When ErFeO3 (Pnma) is measured, the ordered moment is 4.62 μB (orthorhombic perovskite, powder, for Fe, neutron diffraction). PBE0 gives ErFeO3 in Pnma (remark: 4f moments left out) a spin moment of Fe of 3.98 μB.

In the lab, Fe4Bi2O9 (Pbam) shows an ordered moment of 3.52 μB (single crystal, for Fe, 15 K, single-crystal neutron diffraction). vdW-DF2 predicts that Fe4Bi2O9 in Pbam has a spin moment of Fe of 3.55 μB and a spin moment of O of 0.18 μB.

DFT (r2SCAN) gives orthorhombic Fe7C3 in Pnma a spin moment of Fe of 2.44 μB.

PBE0 predicts that La4FeSb2Se10 in Pbcm has a spin moment of Fe of 3.42 μB.